Crystal & Space group & System & Functional & Remark & Atomic volume [Å³ per atom] & measured \\
\hline
Ge$_{2}$SbAsTe$_{5}$ & P3m1 & -0.75% biaxial strain in the (0001) plane & rev-vdW-DF2 & - & 28.6 & - \\
CoNi$_{3}$ & R$\bar{3}$m & - & LDA & - & 10.0 & - \\
FePdNi$_{2}$ & R3m & -3% uniaxial strain along [0001] & PBEsol & - & 11.7 & - \\
PtNi$_{3}$Si$_{4}$ & Pm & at 5 GPa & LDA & - & 12.1 & - \\
TlGeBrI$_{2}$ & Cm & - & MACE-MPA-0 (machine-learned potential) & - & 43.4 & - \\
RuFe$_{2}$Co & P4/mmm & - & PBE & - & 12.4 & - \\
NbMo$_{3}$S$_{6}$Se$_{2}$ & Pm & - & GFN1-xTB (tight binding) & - & 17.7 & - \\
MgAl$_{2}$ZrO$_{6}$ & R32 & - & PET-OMat-S (machine-learned potential) & - & 9.7 & - \\
Mo4Se4TeS3 & Cm & +2% uniaxial strain along [100] & PBE+D3(BJ) & - & 19.8 & - \\
AgAuTcCl$_{6}$ & R3 & - & optB88-vdW & - & 22.7 & - \\
LaTiAl2O6 & R32 & at 7.5 GPa & PBEsol & - & 9.8 & - \\
CuInSSe & Pmm2 & - & PBEsol & - & 22.4 & - \\
CoCuSn$_{2}$ & P$\bar{3}$m1 & -0.5% biaxial strain in the (11-20) plane & PBEsol & - & 17.2 & - \\
strontium titanium oxide (SrTiO$_{3}$) & P4mm & - & LDA & - & 11.5 & SrTiO3 (Pm-3m): volume 11.91 Å³/atom (diffraction) \\
rhombohedral germanium monotelluride & - & - & LDA & - & 25.3 & GeTe (Fm-3m): volume 26.81 Å³/atom (diffraction) \\
K$_{2}$CrF$_{4}$ & Fmmm & - & PBEsol & not the ground state & 16.2 & - \\
15R-zinc(II) sulfide & R3m & - & PBE+D4 & - & 19.6 & volume 19.85 Å³/atom (15-layer polytype, diffraction) \\
TaWS4 & P-6m2 & - & rVV10 & - & 19.3 & - \\
ordered Cd$_{0.5}$Zn$_{0.5}$S & P3m1 & - & CHGNet 0.3.0 (machine-learned potential) & - & 23.2 & - \\
WTi$_{3}$Si$_{4}$ & Pm & -0.5% uniaxial strain along [100] & PET-OMat-S (machine-learned potential) & - & 14.6 & - \\
ordered Hg$_{0.5}$Zn$_{0.5}$S & P3m1 & - & PBE & - & 23.5 & - \\
rock-salt germanium monoselenide & - & - & rev-vdW-DF2 & - & 22.4 & GeSe (Pnma): volume 22.91 Å³/atom (diffraction) \\
B2 RhFe & Pm-3m & - & SevenNet-l3i5 (machine-learned potential) & - & 13.7 & volume 13.41 Å³/atom (diffraction) \\
PtTl$_{4}$ & Im$\bar{3}$m & at 1 GPa & r2SCAN & - & 28.5 & - \\